| crystal | space group | theory | shear modulus [GPa] | Young's modulus [GPa] | measured |
|---|---|---|---|---|---|
| reidite (ZrSiO4) | I4_1/a | r2SCAN meta-GGA | 115 | 298 | ZrSiO4 (phase not stated): Young's modulus = 195 GPa (298 K); ZrSiO4 (zircon, I41/amd): shear modulus = 98.5 GPa (293 K, resonant ultrasound spectroscopy) |
| Sr3N2 | Ia-3 | r2SCAN+rVV10 | 24 | 62 | - |
| ScMgGa2 | P4/mmm | r2SCAN meta-GGA | 61 | 143 | - |
| TaTeS | P2_1/m | r2SCAN+rVV10 | 22 | 56 | - |
| ErSc(BO3)2 | R-3 | r2SCAN meta-GGA | 75 | 195 | - |
| ScHfTi2Sb2 | I4mm | r2SCAN meta-GGA | 53 | 136 | - |
| Ti4SnN3 | P6_3/mmc | r2SCAN meta-GGA | 126 | 315 | - |
| Li2S2 | P4_2/mnm | r2SCAN meta-GGA | 17 | 42 | - |
| ScIrGe | Pnma | r2SCAN meta-GGA | 78 | 202 | - |
| Cs2PdBi2 | Cmcm | r2SCAN+rVV10 | 8 | 21 | - |
| Cu2SiSe3 | P3_1 | r2SCAN+D4 | 31 | 82 | - |
| Sc2SBr2 | R-3m | r2SCAN+D4 | 15 | 39 | - |
| Ti4GaC2 | P63/mmc | r2SCAN meta-GGA | 92 | 229 | - |
| LaY3Se6 | P2_1/m | r2SCAN+rVV10 | 30 | 79 | - |
| B2 CaTl | - | r2SCAN+rVV10 | 23 | 57 | - |
| Fe4Co8Ga3Ge | Pm-3m | r2SCAN meta-GGA | 107 | 274 | - |